Computed values

formula	symmetry	system	theory	Debye temperature from elastic constants [K]	experimental value
MgHgTe₂	P3m1	-	WC	143.2	-
In₂AlAs₃	P3m1	-	r²SCAN	286.6	-
Ge₃Sn	P4̄m2	-	PBEsol	290.9	-
zincblende indium bismuthide	-	-	MACE-MPA-0 (machine-learned potential)	132.7	InBi (P4/nmm): Debye temperature 120 K (single crystal, calorimetric, adiabatic heat-pulse calorimetry)
NbGe₂ (niobium digermanide)	I4/mmm	starting model isostructural with MoSi₂	PET-OMAD-S (machine-learned potential)	443.1	-
BAl₃P₂As₂	Pmm2	-	SevenNet-l3i5 (machine-learned potential)	445.0	-
In₄P₃Sb	Amm2	-	PET-MAD-S 1.6+D3(BJ) (machine-learned potential)	248.3	-
InNaO	P4/mmm	-	MACE-MPA-0 (machine-learned potential)	352.6	-
delta-AuSn	-	-	r²SCAN	167.4	-
Li₂In	Cmcm	-	PBE	272.3	-
HgTe (mercury telluride)	F4̄3m	-	PBEsol	138.2	Debye temperature 141 K (from elastic constants, from ultrasonic elastic constants)
HfMoN₂	P6̄m2	-	PBE	588.4	-
GaAlB2N4	Amm2	-	SevenNet-l3i5+D3(BJ) (machine-learned potential)	983.1	-
ZrHfPb₂	Pmma	-	PET-OMat-S (machine-learned potential)	169.1	-
GeSi3	P-4m2	-	PBE	519.9	-
CaZrSb₂	R3̄m	-	BLYP	249.9	-